Calculated properties

TPSS predicts that MgSc₂Ga in #225 has a volume of 20 Å³/atom.
HSE gives MoPtO₄ in #109 a lowest optical phonon at the zone centre (negative if imaginary) of 169.6 cm⁻¹.
MACE-MPA-0 (machine-learned potential) gives Mg₂CdHgSe₄ in #6 (+1.5% biaxial strain in the (100) plane) an energy relative to the unstrained cell of 2.208 meV/atom and a mean in-plane stress, positive in tension of 0.767 GPa.
r2SCAN+D3(BJ)-ATM gives NbBSe in R-3m a density of states within about 0.2 eV of the Fermi level of 0.204 states/eV per atom.
GGA-PBEsol gives IrAgCu₂ in #10 a bulk modulus of 198 GPa.
GGA-PBEsol gives zinc silicate in #121 (at 6 GPa) (remark: without LO-TO splitting) a top optical phonon of 926 cm-1.
r²SCAN gives hafnium oxide in #137 (+4.5% uniaxial strain along [001]) a volume of 11 Å³/atom. In the lab, unstrained HfO2 (P21/c) shows a volume of 11.53 Å³/atom (diffraction).
r²SCAN gives In₅N₂P₂As in #160 (+2.4% biaxial strain in the (0001) plane, other dimensions held) a mean distance to the nearest neighbour of 2.368 Å, a shortest distance from P to its first shell of neighbours of 2.518 Å and a longest distance from P to its first shell of neighbours of 2.572 Å.
r²SCAN gives Mo2IrSi3 in P4/mmm (+1% biaxial strain in the (110) plane) a lowest optical phonon at the zone centre (negative if imaginary) of 44.19 cm⁻¹.
DFT-LDA predicts that ScCuOTe in #129 (remark: without LO-TO splitting) has a top optical phonon of 534 cm-1.
HSE03 gives InGa₂NSb₂ in #8 a density of states within about 0.2 eV of the Fermi level of 0.096 states/eV per atom.
r2SCAN+SOC gives Ga₃BNAs₃ in #8 a volume of 18 Å³/atom.